DFT results

We ran r2SCAN on Hf2Ga3 (Fdd2) and found that its formation energy is -0.56 eV per atom.

When Sc3Cu4Ge4 (Immm) is calculated with r2SCAN+rVV10, the formation energy is -0.63 eV per atom.

When Cu7AsS6 (P213) is calculated with r2SCAN, the formation energy is -0.18 eV per atom.

We ran r2SCAN on ThMg15 (P-6m2) and found that its formation energy is 0.05 eV per atom.

We ran PBE0 on Ba3La8PdF32 (P1) and found that its formation energy is -4.08 eV per atom.

When SrRhSi2 (P2_1/m) is calculated with r2SCAN, the formation energy is -0.76 eV per atom.

When Ni7GaSi16 (Fm-3m) is calculated with r2SCAN, the formation energy is -0.20 eV per atom.

When Pt2MnAl (I4/mmm) is calculated with r2SCAN, the formation energy is -0.88 eV per atom.

We ran rVV10 on Th2GeI2 (R-3m) and found that its formation energy is -1.03 eV per atom.

When Cr2TiO5 (C2/c) is calculated with HSE06, the formation energy is -2.62 eV per atom.

When antimony orthophosphate (P2_1/m) is calculated with r2SCAN+rVV10, the formation energy is -2.07 eV per atom.

When Mn3IrGe (P2_13) is calculated with r2SCAN, the formation energy is -0.34 eV per atom.

We ran r2SCAN on Pd4CuSb (Cmmm) and found that its formation energy is -0.29 eV per atom.

We ran r2SCAN+U on HfVO4 (P2/c) and found that its formation energy is -3.17 eV per atom.

We ran r2SCAN+rVV10 on SbAs3Te6 (Cm) and found that its formation energy is -0.03 eV per atom.

We ran r2SCAN+rVV10 on FeNbS3 (P2_1/m) and found that its formation energy is -0.91 eV per atom.

We ran r2SCAN on Pr3ErO6 (R-3) and found that its formation energy is -3.68 eV per atom.

When K2ZnO2 (Ibam) is calculated with r2SCAN+rVV10, the formation energy is -1.52 eV per atom.

We ran r2SCAN on PmNiGa3 (I4mm) and found that its formation energy is -0.66 eV per atom.

We ran r2SCAN on TmCuAl (P-62m) and found that its formation energy is -0.51 eV per atom.

When Zr2BeAs (P21/m) is calculated with r2SCAN, the formation energy is -0.89 eV per atom.

We ran r2SCAN on La5ScIn6 (Immm) and found that its formation energy is -0.61 eV per atom.

When ThSn2 (Cmcm) is calculated with r2SCAN, the formation energy is -0.58 eV per atom.

We ran r2SCAN on Lu3S4 (I4/mmm) and found that its formation energy is -2.25 eV per atom.

We ran r2SCAN on RbAu3Se2 (P-3m1) and found that its formation energy is -0.50 eV per atom.

When Ti2NbO6 (P-31m) is calculated with r2SCAN, the formation energy is -3.11 eV per atom.

We ran r2SCAN+rVV10 on HgIn4P4S (R3m) and found that its formation energy is -0.34 eV per atom.

When zirconium pentatelluride (Cmcm) is calculated with r2SCAN+D4, the formation energy is -0.58 eV per atom.

We ran r2SCAN on Ga7Te10 (R32) and found that its formation energy is -0.41 eV per atom. As measured, it has a formation enthalpy of -958 kJ/mol (relying on a tabulated enthalpy of Ga₂Te₃, at 298 K, by the electromotive force method).

We ran r2SCAN+rVV10 on ordered Zr0.5Ti0.5B2 (P6/mmm) and found that its formation energy is -1.09 eV per atom.

When Sr3GeO (Pnma) is calculated with r2SCAN, the formation energy is -1.60 eV per atom.

When Mg3CoV16O36 (I4) is calculated with r2SCAN+U, the formation energy is -2.44 eV per atom.